Simulation summary

Cu₃SrO₄ (space group Cmmm) by MACE-MPA-0 (machine-learned potential) => bulk modulus 74 GPa
AsOF (space group P2₁), -0.5% isotropic strain within the (010) plane by HSE06+D3(BJ) => calculated band gap 5.01 eV
alpha-tetrathiafulvalene (C₆H₄S₄), (001) biaxial strain, ε_∥ = +1.5%, ε_⊥ = 0 by r2SCAN+D3(BJ) => hole conductivity effective mass (directional harmonic mean) 2.277 m_0
GaAs₅Se₆Te₃ (space group P3m1), -3% isotropic strain within the (0001) plane by rev-vdW-DF2 => strain energy 14.36 meV/atom, avg. in-plane stress (+ = tension) -3.193 GPa
Nb₃TiCN₃ (space group P3m1), +1.6% isotropic strain within the (0001) plane by PBEsol => volume per atom 10.6 Å³/atom
Au₄B (space group R3̄m) by PET-OMAD-S (machine-learned potential) => Hill-averaged shear modulus G_H 23.71 GPa, Young's modulus E in the Hill approximation 67.57 GPa, C11 176.1 GPa, C12 144.4 GPa, C13 120.2 GPa, C33 235.0 GPa
Fe3Al (space group Fm-3m) by TM => volume per atom 11.5 Å³/atom
CH₃SiNO (space group Pnma), -1% isotropic strain within the (001) plane by HSE06+D3 => lattice constant a 7.858 angstrom, cell parameter along the b axis 6.515 angstrom, c-axis length 7.120 angstrom, crystal density 1.333 g/cm3, nearest-neighbor distance averaged over all atoms 1.348 angstrom, distance from nitrogen to the closest atom in its first coordination shell 1.191 angstrom; vs experimental value: CH3SiNO (Pnma): a = 7.96, b = 6.52, c = 7.1 Å (single crystal, 138 K, single-crystal X-ray diffraction, on the paper's own axes)
Pd₂Ni (space group C2/m), pressure: 16 GPa by r2SCAN => total magnetic moment per atom 0.52 Bohr magnetons per atom
RbScGaF7 (space group Imma) by r2SCAN => photon energy at which the absorption coefficient reaches 10 μm⁻¹ 7.089 eV, R at 589 nm 4.382 %, real refractive index (589 nm) 1.530, imaginary part of the refractive index at 589 nm 0.000, real refractive index (193 nm) 1.780, imaginary part of the refractive index at 193 nm 0.009
TaSe₅ (space group Cmcm) by r2SCAN+D3(BJ) => maximum first-shell Se–neighbour separation r_max 2.647 angstrom
Zr2Fe2Ir4CoNi3Ga4 (space group Fmm2) by PBEsol+DMFT => maximum PM-phase persistent d-shell moment 2.349 μ_B, highest instantaneous on-site magnetic moment of the d electrons 2.607 μ_B
In2AlPAs2 (space group Pm) by r2SCAN => CBM effective mass 0.07 m_0
KCsSe (space group P4/nmm), using the CsTlSe cell parameters by rMS-RPBEl => hole conductivity effective mass (directional harmonic mean) 1.915 m_0, median photon energy of the optical transitions 5.783 eV
Mg5NiIn (space group P4/mmm) by TPSS => DOS near E_F (about ±0.2 eV) 0.400 states/eV per atom
Bi₂Zn₂KCs (space group P3̄m1) by BLYP => C44 8.41 GPa, VRH Poisson's ratio 0.259, speed of sound (longitudinal, polycrystalline) 2.674 km s⁻¹, transverse sound velocity v_t of the polycrystalline aggregate 1.526 km s⁻¹, θ_D from the mean sound velocity 149.2 K
Mn₂ThSi₂ (space group I4/mmm), magnetic ordering: 120° spiral by LDA => total magnetic moment per atom 0.00 Bohr magnetons per atom
Au₂BaSi (space group R3m) by r2SCAN+rVV10 => volume per atom 24.7 Å³/atom
InK₂CsBr₄ (space group I4/mmm), pressure: 2 GPa by PBEsol => volume per atom 34.6 Å³/atom
Ta2Ge (space group I4/mmm) by PET-OMat-S (machine-learned potential) => volume per atom 17.3 Å³/atom
GaAl₃N₃P (space group P1) by r2SCAN => CBM effective mass 0.26 m_0
Sc4PAsBi2 (space group Imma), C2/m order with 62% unlike pairs by r2SCAN => DOS near E_F (about ±0.4 eV) 0.197 states/eV per atom, energy measured from that of the P2/m ordering with an unlike-pair fraction of 46% 43.95 meV/atom
magnesium orthosilicate (Mg₂SiO₄) (space group Cmc2₁) by HSE06 => formation enthalpy -2.77 eV atom⁻¹; vs experimental value: Mg2SiO4 (Pnma): formation enthalpy = -512.6 kcal/mol (298 K)
ordered Mg₀.₂₅Zn₀.₇₅Ni (space group P4/mmm) by MACE-MPA-0 (machine-learned potential) => C44 96.23 GPa, VRH Poisson's ratio 0.326, speed of sound (longitudinal, polycrystalline) 5.053 km s⁻¹, transverse sound velocity v_t of the polycrystalline aggregate 2.570 km s⁻¹, θ_D from the mean sound velocity 369.2 K